Computed values

InGaO3 [R3c], +1.5% [0001] uniaxial strain by MACE-MPA-0 (machine-learned potential) (remark: without LO-TO splitting) => highest Γ-point phonon frequency 600 1/cm
tetragonal PbTiO3, biaxially strained by +1.6% in the (001) plane by DFT-PBEsol (remark: without LO-TO splitting) => highest Γ-point phonon frequency 615 1/cm [lab value: unstrained PbTiO3 (tetragonal perovskite, P4mm): highest zone-centre phonon = 626.8 cm⁻¹ (ceramic, 300 K, unpolarised Raman)]
Al2PSb [R3m], pressure: 2 GPa by DFT-PBE (remark: without LO-TO splitting) => highest Γ-point phonon frequency 420 1/cm
WS2, 2D form, uniaxial ε = +3% along the shortest lattice translation by Stillinger-Weber (force field) (remark: without LO-TO splitting) => highest Γ-point phonon frequency 486 1/cm
KO [P-62m] by DFT-PBEsol (remark: without LO-TO splitting) => highest Γ-point phonon frequency 865 1/cm [lab value: KO (Cmce): highest zone-centre phonon = 762 cm⁻¹ (powder, Raman)]
CuPt-ordered InGaP2 [R3m], pressure: 0.5 GPa by GFN1-xTB (tight binding) (remark: without LO-TO splitting) => highest Γ-point phonon frequency 347 1/cm [lab value: InGaP2 (alloy, F-43m) at ambient pressure: highest zone-centre phonon = 372 cm⁻¹ (infrared transmission)]
SnGe4SiN8 [Pm] by MACE-MPA-0+D3(BJ) (machine-learned potential) (remark: without LO-TO splitting) => highest Γ-point phonon frequency 878 1/cm
ZrSnS4 [P2/m] by PET-MAD-S 1.6+D3(BJ) (machine-learned potential) (remark: without LO-TO splitting) => highest Γ-point phonon frequency 346 1/cm
Tc2Al [I4/mmm] by DFT-PBEsol (remark: without LO-TO splitting) => highest Γ-point phonon frequency 346 1/cm
SrTiO2Se [Pmm2], pressure: 2.5 GPa by DFT (LDA) (remark: without LO-TO splitting) => highest Γ-point phonon frequency 741 1/cm
GaSe, 2D form by r2SCAN+D3(BJ)-ATM (remark: without LO-TO splitting) => highest Γ-point phonon frequency 311 1/cm
SnO2 [P63mc] by PBE+D3(BJ) (remark: without LO-TO splitting) => highest Γ-point phonon frequency 538 1/cm [lab value: SnO2 (rutile, P42/mnm): highest zone-centre phonon = 782 cm⁻¹ (single crystal, B2g, Raman active)]